BaSrTe2O8 (space group R-3)
functional: DFT-PBEsol
remark: without LO-TO splitting
highest optical phonon frequency at Γ: 788 cm⁻¹

FrTl2TaO4 (space group I-42m)
functional: PET-MAD-S 1.6 (machine-learned potential)
incompressibility: 37 GPa

CaCu2SiAs (space group I4mm)
functional: DFT (LDA)
theoretical E_g: 0.00 eV

Cd4STe3 (space group Pmm2)
functional: MS0
electron effective mass m*: 0.09 m_e

NbCuAg (space group P63/mmc)
functional: DFT (r2SCAN)
atomic volume: 15.3 Å^3/atom

MgMnNi4Au2N2 (space group I4/mmm)
functional: DFT-PBEsol
remark: not the ground state
magnetic moment: 0.35 μB per atom

InGaSe2 (space group P3m1), shear strain of +3% between the [11-20] and [0001] directions
functional: vdW-DF
E_strain: 0.412 meV atom⁻¹
shear stress component: 0.138 GPa

In2O3 (space group P63/mmc)
functional: DFT (r2SCAN)
atomic volume: 13.4 Å^3/atom
experiment: In2O3 (R-3c): volume = 12.61 Å³/atom (diffraction)